DFT results

| Compound | Space group | Case | Method | Volume [Å³ per atom] | expt. |
|---|---|---|---|---|---|
| GeSi5 | I-4m2 | - | PET-OMat-S (machine-learned potential) | 20.9 | - |
| Te$_{4}$As$_{3}$PI$_{4}$ | P3m1, No. 156 | - | DFT (LDA) | 30.0 | - |
| mercury zinc sulfide (HgZnS$_{2}$) | I-42d, No. 122 | - | DFT-HSE06 | 22.7 | - |
| hafnium molybdenum tin sulfide (HfMoSn$_{2}$S$_{8}$) | C2/m, No. 12 | biaxially strained by +1.5% in the (010) plane | DFT-r2SCAN | 23.6 | - |
| rubidium sodium zinc antimonide (RbNaZn$_{2}$Sb$_{2}$) | P-3m1, No. 164 | - | GAM | 32.6 | - |
| Hf$_{2}$Mo intermetallic | P4/mmm, No. 123 | - | DFT-r2SCAN | 19.6 | - |
| ZrTiPd intermetallic | P4/nmm, No. 129 | biaxially strained by +0.8% in the (001) plane | MACE-MPA-0 (machine-learned potential) | 18.2 | - |
| 4H-SiC | P6$_{3}$mc, No. 186 | initial space group P63mc | PET-OMAD-S (machine-learned potential) | 10.4 | SiC (27-layer polytype, R3m): volume 10.34 Å³/atom (diffraction) |
| magnesium cadmium oxide (MgCdO$_{2}$) | R3m, No. 160 | P = 2 GPa | DFT-r2SCAN | 13.7 | - |
| titanium gallium boride (TiGaB) | P-6m2, No. 187 | biaxially strained by +0.5% in the (0001) plane | MACE-MPA-0 (machine-learned potential) | 12.3 | - |
| PdNi5 | Cmmm | - | MACE-MPA-0 (machine-learned potential) | 11.7 | - |
| monoclinic Pt$_{3}$Si | - | - | DFT-PBEsol | 14.6 | - |
| AuSn$_{2}$ intermetallic | Pnnm, No. 58 | - | DFT-HSE06 | 25.3 | AuSn2 (Pbca): volume 23.72 Å³/atom (diffraction) |
| delta-AuSn | P6$_{3}$/mmc, No. 194 | uniaxial strain ε = +2% along [1-100] | DFT-HSE06 | 23.0 | unstrained AuSn (P63/mmc): volume 22.35 Å³/atom (diffraction) |
| Zr$_{3}$Ti$_{3}$Ge$_{2}$As | P-62m, No. 189 | - | PET-MAD-S 1.6 (machine-learned potential) | 18.2 | - |
| molybdenum boride (MoB$_{3}$) | R-3m, No. 166 | - | PET-MAD-S 1.6 (machine-learned potential) | 9.1 | - |